Simulation summary

Q: What does r²SCAN give for NbZrCrN3 (I4mm, tetragonal)?
A: The magnetic moment is 0.49 μB/atom.

Q: What does HSE12s give for TiZrSSe3 (Pm, monoclinic) (+0.5% uniaxial strain along [001])?
A: The computed band gap is 0.56 eV.

Experiment gives ZnWO4 (P2/c) a volume of 11.03 Å³/atom (diffraction).
Q: What does r²SCAN give for ZnWO4 (C2)?
A: The volume is 11.5 Å³/atom.

Task: estimate the GGA-PBEsol result for ZnMg2Sb2 (P3m1, trigonal).
Answer: lattice constant a 4.413 Å, lattice constant c 7.205 Å, density 4.885 g/cm³ and mean distance to the nearest neighbour 2.813 Å

Q: What does r²SCAN give for Ni3P2 (P-4m2, tetragonal)?
A: The lattice constant a is 3.226 Å, the lattice constant c is 5.785 Å, the density is 6.563 g/cm³, the mean distance to the nearest neighbour is 2.193 Å, the shortest distance from P to its first shell of neighbours is 2.189 Å and the longest distance from P to its first shell of neighbours is 2.366 Å.

In the lab, unstrained SrO (Fm-3m) shows a volume of 17.19 Å³/atom (298 K, diffraction).
Task: estimate the PET-OMat-S+D3(BJ) (machine-learned potential) result for SrO (P6_3/mmc, hexagonal) (+2% biaxial strain in the (11-20) plane).
Answer: volume 17.4 Å³/atom

Q: What does HSE06+D3(BJ) give for C7H4I2Se (P2_1/m, monoclinic) (on the lattice of C7H4Br2Se) (remark: doubtful)?
A: The hole mass (harmonic mean over directions) is 1.128 m_e.

Q: What does GAM give for AgIn6Sn (P4/mmm)?
A: The volume is 26.1 Å³/atom.

As measured, CrB2 (P6/mmm) has a band gap of 0 eV (a metal, no gap).
Task: estimate the SCAN result for AlB2-type CrB2 (P6/mmm).
Answer: computed band gap 0.00 eV

Q: What does PBEsol+D3(BJ) give for Cu2CaSe2 (P-3m1, trigonal)?
A: The hole mass (harmonic mean over directions) is 0.256 m_e.

Q: What does PET-OMat-S (machine-learned potential) give for Cu2Rb2Cs2PAs (Pm, monoclinic)?
A: The shear modulus (Hill average) is 4.33 GPa, the Young's modulus (Hill average) is 11.92 GPa, the Poisson's ratio (Hill average) is 0.375, the longitudinal speed of sound in a polycrystal is 2.273 km/s, the transverse speed of sound in a polycrystal is 1.016 km/s and the elastic Debye temperature is 106.3 K.

Task: estimate the EAM (force field) result for PtPdMo (Cmmm, orthorhombic).
Answer: shear modulus (Hill average) 35.40 GPa, Young's modulus (Hill average) 99.56 GPa, Poisson's ratio (Hill average) 0.406, longitudinal speed of sound in a polycrystal 3.959 km/s, transverse speed of sound in a polycrystal 1.574 km/s and elastic Debye temperature 213.4 K

Q: What does r2SCAN+SOC give for GaLaCaSi (Amm2, orthorhombic)?
A: The computed band gap is 0.00 eV.

Q: What does HSE give for Ag2K2Rb2AsP (P1, triclinic) (P1 order with 67% unlike pairs)?
A: The computed band gap is 1.88 eV.

As measured, NiGe (Pnma) has a = 5.381, b = 3.428, c = 5.811 Å (diffraction, on the paper's own axes).
Task: estimate the r²SCAN result for orthorhombic NiGe (Pnma, orthorhombic) (-1.5% uniaxial strain along [001]).
Answer: lattice constant a 5.340 Å, lattice constant b 3.456 Å, lattice constant c 5.721 Å, density 8.263 g/cm³, mean distance to the nearest neighbour 2.321 Å and shortest distance from Ni to its first shell of neighbours 2.321 Å

Task: estimate the GGA-PBEsol result for Si7C (Pm, monoclinic) (+1% biaxial strain in the (100) plane).
Answer: volume 17.5 Å³/atom